Calculated properties

We ran DFT-r2SCAN on MgCu2SiS4 (space group Pmn21) and found that its calculated widest band gap in the vicinity of the Fermi level is 2.217 eV and its calculated energy of the lowest unoccupied state relative to the highest occupied state is 2.217 eV. In the lab, it shows a band gap of 3.2 eV (orthorhombic).
When Ge replacing B (Ge_{B}) in a sheet of AgBSe2 (1 in 8) is calculated with DFT-HSE06, the calculated widest band gap in the vicinity of the Fermi level is 1.046 eV, the calculated energy of the lowest unoccupied state relative to the highest occupied state is 0.849 eV, the total spin moment per cell is 1 μ_B and the largest on-site spin moment is 0.147 μ_B.
When Se replacing O (Se_{O}) (next to 1 Ti and 3 Zn) in tetragonal dizinc titanate (Zn2TiO4) (space group P4_322) (1 in 16) is calculated with DFT-HSE06, the calculated widest band gap in the vicinity of the Fermi level is 2.905 eV and the calculated energy of the lowest unoccupied state relative to the highest occupied state is 2.905 eV. Experiment gives undoped Zn2TiO4 (cubic inverse spinel, Fd-3m) an optical gap of 3.56 eV (direct Tauc plot, phase assigned within multiphase powder, diffuse reflectance Tauc plot).
When Al replacing Zn (Al_{Zn}) (site 4 of 4) in trigonal Mg2Zn4SSe5 (space group P3m1) (6.25% Al) is calculated with DFT-r2SCAN, the calculated widest band gap in the vicinity of the Fermi level is 2.132 eV and the calculated energy of the lowest unoccupied state relative to the highest occupied state is 0.000 eV.
We ran DFT (LDA) on Ni replacing Ga (Ni_{Ga}) (site 2 of 2) in monoclinic gallium sesquiselenide (25% Ni) and found that its calculated widest band gap in the vicinity of the Fermi level is 0.637 eV and its calculated energy of the lowest unoccupied state relative to the highest occupied state is 0.000 eV. Measurements on undoped Ga2Se3 (β, Cc) find a band gap of 1.98 eV (300 K, indirect, optical absorption).
We ran HSE12 on triclinic Ba2Ag2Se3 (space group P-1) and found that its calculated widest band gap in the vicinity of the Fermi level is 2.333 eV and its calculated energy of the lowest unoccupied state relative to the highest occupied state is 2.333 eV.
When tetragonal ordered Hg0.2Zn0.8Te (space group I-4m2) is calculated with RS-DDH, the calculated widest band gap in the vicinity of the Fermi level is 1.431 eV and the calculated energy of the lowest unoccupied state relative to the highest occupied state is 1.431 eV.
When Cl substituting for O in BaP2O4H4 (space group Ccce) (1 in 16) is calculated with r2SCAN+D3(BJ), the calculated widest band gap in the vicinity of the Fermi level is 2.026 eV and the calculated energy of the lowest unoccupied state relative to the highest occupied state is 1.711 eV.
We ran DFT-PBEsol on neutral interstitial H (H_{i}) in monoclinic Rb2CdZn2O4 (space group C2/m) (36-atom cell) and found that its calculated widest band gap in the vicinity of the Fermi level is 1.207 eV and its calculated energy of the lowest unoccupied state relative to the highest occupied state is 0.000 eV.
When Cu2CdSiS3Te (space group Cm) is calculated with DFT-r2SCAN, the calculated widest band gap in the vicinity of the Fermi level is 1.025 eV and the calculated energy of the lowest unoccupied state relative to the highest occupied state is 1.025 eV.
When neutral interstitial Li (Li_{i}) in monoclinic MgLu2TiO6 (space group P2_1/c) (40-atom cell) is calculated with DFT-HSE06, the calculated widest band gap in the vicinity of the Fermi level is 3.785 eV, the calculated energy of the lowest unoccupied state relative to the highest occupied state is 0.986 eV, the total spin moment per cell is 1 μ_B and the largest on-site spin moment is 0.680 μ_B.
When P replacing C (P_{C}) in tetragonal TiSiC2 (space group P-4m2) (12.5% P) is calculated with DFT-HSE06 (remark: doubtful: the cell isn't fully relaxed), the calculated widest band gap in the vicinity of the Fermi level is 0.370 eV, the calculated energy of the lowest unoccupied state relative to the highest occupied state is 0.370 eV, the total spin moment per cell is 1 μ_B and the largest on-site spin moment is 0.158 μ_B.
We ran DSH on rhombohedral Ba2LaTaO6 (space group R-3) and found that its calculated widest band gap in the vicinity of the Fermi level is 6.204 eV and its calculated energy of the lowest unoccupied state relative to the highest occupied state is 6.204 eV.
We ran DFT-HSE06 on a neutral P vacancy (V_{P}) (site 3 of 6) in rhombohedral Al7P6As (space group R3m) (56-atom cell) (remark: doubtful) and found that its calculated widest band gap in the vicinity of the Fermi level is 0.738 eV, its total spin moment per cell is 0.500 μ_B and its largest on-site spin moment is 0.049 μ_B.
When monoclinic In2Al9GeAs2Sb10 (space group Cm) (far pair) is calculated with r2SCAN+D3(BJ), the calculated widest band gap in the vicinity of the Fermi level is 0.396 eV and the calculated energy of the lowest unoccupied state relative to the highest occupied state is 0.000 eV.
When Cu replacing Cd (Cu_{Cd}) (site 2 of 2) in monoclinic Be2Cd2Zn3S7 (space group Cm) (1 in 6) is calculated with B3PW91 (remark: doubtful: a hybrid seldom loses a moment, so this one has probably kept a false state from its start), the calculated widest band gap in the vicinity of the Fermi level is 2.991 eV, the calculated energy of the lowest unoccupied state relative to the highest occupied state is 0.000 eV, the total spin moment per cell is 0.000 μ_B and the largest on-site spin moment is 0.002 μ_B.
We ran DFT-r2SCAN on Al substituting for Ge in PdGeSe3 (space group C2/m) (1 in 6) and found that its calculated widest band gap in the vicinity of the Fermi level is 0.926 eV and its calculated energy of the lowest unoccupied state relative to the highest occupied state is 0.000 eV.
We ran DFT-PBEsol on a neutral Ga antisite on the Si site (Ga_{Si}) in trigonal CdGa2SiO6 (space group P-3m1) (40-atom cell) and found that its calculated widest band gap in the vicinity of the Fermi level is 0.962 eV and its calculated energy of the lowest unoccupied state relative to the highest occupied state is 0.000 eV.
When triclinic Ag4Zn2Sn2S2Te5I (space group P1) (close pair) is calculated with DFT-HSE06, the calculated widest band gap in the vicinity of the Fermi level is 0.717 eV and the calculated energy of the lowest unoccupied state relative to the highest occupied state is 0.717 eV.
We ran rVV10 on hexagonal ordered MoS1.5Se0.5 (space group P-6m2) and found that its calculated widest band gap in the vicinity of the Fermi level is 0.728 eV and its calculated energy of the lowest unoccupied state relative to the highest occupied state is 0.728 eV. Experimentally, MoS1.5Se0.5 (alloy, P63/mmc) has an optical gap of 1.79 eV (1 layer, photoluminescence).
When a neutral Cd vacancy (next to 4 Te) in Cd3Zn5S2Te6 (space group Cm) (32-atom cell) is calculated with DFT-HSE06 (remark: doubtful: the run may have ended in a false, metastable or unconverged electronic or spin state), the calculated widest band gap in the vicinity of the Fermi level is 1.030 eV and the calculated energy of the lowest unoccupied state relative to the highest occupied state is 0.000 eV.
When a neutral Zn vacancy (V_{Zn}) (site 1 of 2) in monoclinic Mg3Zn4O7 (space group C2/m) (42-atom cell) is calculated with DD-RSH-CAM, the calculated widest band gap in the vicinity of the Fermi level is 3.385 eV, the calculated energy of the lowest unoccupied state relative to the highest occupied state is 1.873 eV, the total spin moment per cell is 2 μ_B and the largest on-site spin moment is 0.694 μ_B.
We ran GW (G₀W₀@r2SCAN) on orthorhombic ordered Cd0.75Hg0.25Te (space group Pmm2) and found that its calculated widest band gap in the vicinity of the Fermi level is 0.899 eV and its calculated energy of the lowest unoccupied state relative to the highest occupied state is 0.899 eV. Experiment gives Cd0.75Hg0.25Te (alloy, F-43m) an optical gap of 1.03 eV (film, electrodeposited, annealed at 300 C, optical absorption).
We ran CAM-B3LYP on Fe replacing Zn (Fe_{Zn}) in wurtzite zinc telluride (space group P6_3mc) (25% Fe) (remark: doubtful: the moment doesn't fit the electron count, so bands are partly filled on this k-mesh) and found that its calculated widest band gap in the vicinity of the Fermi level is 0.305 eV, its calculated energy of the lowest unoccupied state relative to the highest occupied state is 0.000 eV, its total spin moment per cell is 3.75 μ_B and its largest on-site spin moment is 3.352 μ_B. As measured, ZnTe (P63mc) has a band gap of 2.3 eV (nanostructure, micro-photoluminescence of single nanowires at room temperature).
We ran DFT-HSE06 on rutile SnO2 (space group P42/mnm) and found that its calculated widest band gap in the vicinity of the Fermi level is 2.928 eV and its calculated energy of the lowest unoccupied state relative to the highest occupied state is 2.928 eV. In the lab, it shows a band gap of 3.6 eV (n-type).
When a neutral Ag vacancy (V_{Ag}) in monoclinic Ag2Ga2STe3 (space group C2) (32-atom cell) is calculated with DFT-HSE06, the calculated widest band gap in the vicinity of the Fermi level is 1.484 eV and the calculated energy of the lowest unoccupied state relative to the highest occupied state is 0.000 eV.
We ran DFT-HSE06 on Br replacing Se (Br_{Se}) (site 3 of 4) in trigonal MgPb2Se3 (space group P-3m1) (1 in 18) and found that its calculated widest band gap in the vicinity of the Fermi level is 0.424 eV and its calculated energy of the lowest unoccupied state relative to the highest occupied state is 0.000 eV.
When monoclinic MgCd3Hg2S6 (space group Cm) is calculated with DFT-HSE06, the calculated widest band gap in the vicinity of the Fermi level is 1.651 eV and the calculated energy of the lowest unoccupied state relative to the highest occupied state is 1.651 eV.
When a neutral Li antisite on the Ag site (Li_{Ag}) (site 1 of 2) in tetragonal LiAg3I4 (space group I-42m) (32-atom cell) is calculated with DFT-r2SCAN, the calculated widest band gap in the vicinity of the Fermi level is 2.536 eV and the calculated energy of the lowest unoccupied state relative to the highest occupied state is 2.536 eV.
We ran DFT-PBEsol on a neutral Li vacancy (V_{Li}) in tetragonal lithium fluoride (LiF) (space group I4/mmm) (under -1.6% of biaxial strain in the (001) plane, 32-atom cell) and found that its calculated widest band gap in the vicinity of the Fermi level is 9.248 eV and its calculated energy of the lowest unoccupied state relative to the highest occupied state is 0.000 eV. In the lab, undoped LiF (NaCl structure, Fm-3m) shows a band gap of 13.6 eV.
When Sb substituting for Zn (next to 2 S and 2 Se) in Cd2Zn3S2Se3 (space group Imm2) (1 in 9) is calculated with M06-2X (remark: doubtful), the calculated widest band gap in the vicinity of the Fermi level is 2.411 eV.
When a neutral Se-on-Te antisite (site 3 of 7) in Sn4Ge4SeTe7 (space group P1) (32-atom cell) is calculated with DFT-HSE06, the calculated widest band gap in the vicinity of the Fermi level is 0.531 eV and the calculated energy of the lowest unoccupied state relative to the highest occupied state is 0.531 eV.